| compound | space group | case | theory | remark | result | expt. |
|---|---|---|---|---|---|---|
| Cu | Fm-3m | - | GGA-PBE | - | ρ 8.746 g/cc; average nearest-neighbor distance 2.574 Å; a 3.641 Å; average of the 12 shortest interatomic distances from the Cu site 2.574 Å | density = 8900 kg/m³ (300 K), a = 3.61 Å (fcc, 298 K) |
| HfSiC₂ | P6₃mc | - | GGA-PBEsol | - | ρ 7.391 g/cc; average nearest-neighbor distance 1.964 Å; a 3.281 Å; c-axis lattice parameter 11.11 Å; average of the 4 shortest interatomic distances from the Hf site 2.122 Å | - |
| AlWN₂ | Imm2 | - | GGA-PBE | - | ρ 10.15 g/cc; average nearest-neighbor distance 2.136 Å; a 2.812 Å; lattice constant b 5.569 Å; c-axis lattice parameter 4.988 Å; average of the 6 shortest interatomic distances from the Al site 2.161 Å | - |
| InB₂N₃ | R-3c | - | rev-vdW-DF2 | - | ρ 4.456 g/cc; average nearest-neighbor distance 1.568 Å; a 4.903 Å; c-axis lattice parameter 19.17 Å; average of the 3 shortest interatomic distances from the In site 2.039 Å | - |
| Ta₃Te₄ | P6₃/m | - | r²SCAN | - | ρ 9.534 g/cc; average nearest-neighbor distance 2.812 Å; a 10.80 Å; c-axis lattice parameter 3.629 Å; average of the 8 shortest interatomic distances from the Ta site 2.880 Å | - |
| Ni₂PCl | P3m1 | - | GGA-PBEsol | - | ρ 5.192 g/cc; average nearest-neighbor distance 2.146 Å; a 3.103 Å; c-axis lattice parameter 7.050 Å; average of the 4 shortest interatomic distances from the Ni site 2.231 Å | - |
| BN (boron nitride) | F-43m | (001)-plane biaxial strain: +2% | GGA-PBE | - | ρ 3.354 g/cc; average nearest-neighbor distance 1.586 Å; shortest B–neighbor distance in the first coordination shell 1.586 Å; distance from B to its farthest first-shell neighbor 1.586 Å; lattice strain perpendicular to the (001) planes -0.879 % | unstrained BN (cubic, F-43m): density = 3.49 g/cm³ (polycrystal, compact pressed at 2440 C, no residual graphitic BN, water immersion) |
| Sr2Fe2O5 | Ima2 | spins alternating (100) planes | GGA-PBEsol | - | ρ 5.208 g/cc; average nearest-neighbor distance 2.004 Å | - |
| HfZrSe₄ | P-4m2 | - | GGA-PBE | - | ρ 6.731 g/cc; average nearest-neighbor distance 2.685 Å; a 4.629 Å; c-axis lattice parameter 6.741 Å; average of the 2 shortest interatomic distances from the Se site 2.685 Å | - |
| CdPb₂Te₃ | C2 | - | GGA-PBEsol | - | ρ 7.707 g/cc; average nearest-neighbor distance 2.978 Å; a 7.627 Å; lattice constant b 4.697 Å; c-axis lattice parameter 10.98 Å; lattice parameter β (conventional cell) 94.65 degrees | - |
| Li₃Ag₃F₅Br | P3m1 | - | GGA-PBEsol | - | ρ 5.874 g/cc; average nearest-neighbor distance 2.261 Å; a 3.085 Å; c-axis lattice parameter 17.82 Å; average of the 6 shortest interatomic distances from the F site 2.242 Å | - |
| GaInY₂N₄ | P4/mmm | - | GGA-PBEsol | - | ρ 6.683 g/cc; average nearest-neighbor distance 2.258 Å; a 3.333 Å; c-axis lattice parameter 9.359 Å; average of the 6 shortest interatomic distances from the Y site 2.351 Å | - |
| CuPdAgIn | F-43m | - | GGA-PBEsol | - | ρ 10.40 g/cc; average nearest-neighbor distance 2.730 Å; a 6.306 Å; average of the 8 shortest interatomic distances from the Cu site 2.730 Å | - |
| PbAl₂HfO₆ | R32 | - | GGA-PBE | - | ρ 8.250 g/cc; average nearest-neighbor distance 1.992 Å; a 5.350 Å; c-axis lattice parameter 13.05 Å; average of the 12 shortest interatomic distances from the Pb site 2.706 Å | - |
| Ti2IrCu | P4/mmm | - | GGA-PBEsol | - | ρ 10.25 g/cc; average nearest-neighbor distance 2.637 Å; a 2.987 Å; c-axis lattice parameter 6.385 Å; average of the 8 shortest interatomic distances from the Ir site 2.670 Å | - |
| alpha-magnesium dihydride | P4₂/mnm | - | r²SCAN | - | ρ 1.450 g/cc; average nearest-neighbor distance 1.932 Å; a 4.485 Å; c-axis lattice parameter 2.997 Å; minimum nearest-neighbour distance for Mg 1.932 Å | density = 1.42 g/cm³ (β, rutile type, calculated from unit cell), a = 4.518, c = 3.021 Å (rutile, powder, synchrotron XRD) |
| BaPbTi₂O₆ | Amm2 | - | r²SCAN | - | ρ 6.972 g/cc; average nearest-neighbor distance 2.034 Å; a 7.880 Å; lattice constant b 5.662 Å; c-axis lattice parameter 5.725 Å; average of the 5 shortest interatomic distances from the Pb site 2.601 Å | - |
| TiNbCu6 | Pmm2 | - | r²SCAN | - | ρ 8.401 g/cc; average nearest-neighbor distance 2.523 Å; a 4.279 Å; lattice constant b 5.542 Å; c-axis lattice parameter 4.351 Å; average of the 12 shortest interatomic distances from the Nb site 2.652 Å | - |
| B2 HfRu | - | - | GGA-PBE | - | ρ 13.55 g/cc; average nearest-neighbor distance 2.813 Å; a 3.248 Å; average of the 8 shortest interatomic distances from the Hf site 2.813 Å | a = 3.233 Å (diffraction) |
| Fe₂OSe | P4/mmm | - | rVV10 | not the ground state | ρ 6.106 g/cc; average nearest-neighbor distance 2.136 Å; a 3.905 Å; c-axis lattice parameter 3.685 Å; average of the 4 shortest interatomic distances from the O site 1.953 Å | - |
| GePbCSn | Pmm2 | - | GGA-PBE | - | ρ 7.075 g/cc; average nearest-neighbor distance 2.397 Å; a 3.804 Å; lattice constant b 4.188 Å; c-axis lattice parameter 6.048 Å; average of the 2 shortest interatomic distances from the Pb site 2.431 Å | - |
| NiSi (nickel monosilicide) | P4/mmm | - | GGA-PBEsol | - | ρ 6.554 g/cc; average nearest-neighbor distance 2.452 Å; a 2.608 Å; c-axis lattice parameter 3.233 Å; average of the 12 shortest interatomic distances from the Ni site 2.504 Å | NiSi (orthorhombic, Pnma): density = 5.97 g/cm³ (calculated from X-ray lattice constants) |
| zincblende indium mononitride | - | at p = 3 GPa | GGA-PBE | - | ρ 6.806 g/cc; average nearest-neighbor distance 2.169 Å; minimum nearest-neighbour distance for In 2.169 Å | InN (cubic, F-43m) at ambient pressure: density = 6.97 g/cm³ (X-ray) |
| Sr₂SnTiO₆ | Pmm2 | - | GGA-PBEsol | - | ρ 5.750 g/cc; average nearest-neighbor distance 2.090 Å; a 3.982 Å; lattice constant b 7.919 Å; c-axis lattice parameter 4.010 Å; average of the 6 shortest interatomic distances from the Sn site 2.016 Å | - |
| Th2SbPTe2 | P-4m2 | - | r²SCAN | - | ρ 8.487 g/cc; average nearest-neighbor distance 3.154 Å; a 4.341 Å; c-axis lattice parameter 9.053 Å; average of the 8 shortest interatomic distances from the Sb site 3.098 Å | - |
| TiSe₂ (titanium(IV) selenide) | Fm-3m | at p = 2 GPa | GGA-PBE | - | ρ 5.479 g/cc; average nearest-neighbor distance 2.726 Å; minimum nearest-neighbour distance for Ti 2.726 Å | TiSe2 (hexagonal, P-3m1) at ambient pressure: density = 5.26 g/cm³ |
| NbSbI | R3m | - | PBE+D3(BJ) | - | ρ 7.166 g/cc; average nearest-neighbor distance 2.845 Å; a 3.377 Å; c-axis lattice parameter 24.05 Å; average of the 3 shortest interatomic distances from the I site 2.794 Å | - |
| Ni9Pt2Mn | P4/mmm | - | GGA-PBE | - | ρ 11.27 g/cc; average nearest-neighbor distance 2.546 Å; a 3.627 Å; c-axis lattice parameter 10.91 Å; average of the 12 shortest interatomic distances from the Mn site 2.540 Å | - |
| InB₂N₂Sb | Cm | - | rVV10 | - | ρ 3.799 g/cc; average nearest-neighbor distance 1.636 Å; a 7.202 Å; lattice constant b 7.598 Å; c-axis lattice parameter 5.054 Å; lattice parameter β (conventional cell) 115.2 degrees | - |
| BaTiO₃ (barium metatitanate) | Amm2 | - | GGA-PBEsol | - | ρ 6.028 g/cc; average nearest-neighbor distance 2.070 Å; a 3.961 Å; lattice constant b 5.684 Å; c-axis lattice parameter 5.706 Å; minimum nearest-neighbour distance for Ti 1.866 Å | a = 3.99, b = 5.669, c = 5.682 Å (diffraction, on the paper's own axes); BaTiO3 (P4mm): density = 6012 kg/m³ |
| PbCaW2S6 | P4/mmm | - | GGA-PBEsol | - | ρ 6.495 g/cc; average nearest-neighbor distance 2.514 Å; a 4.681 Å; c-axis lattice parameter 9.422 Å; average of the 12 shortest interatomic distances from the Pb site 3.294 Å | - |
| ZnGeN₂ (zinc germanium dinitride) | Pmc2₁ | - | GGA-PBEsol | - | ρ 6.071 g/cc; average nearest-neighbor distance 1.911 Å | - |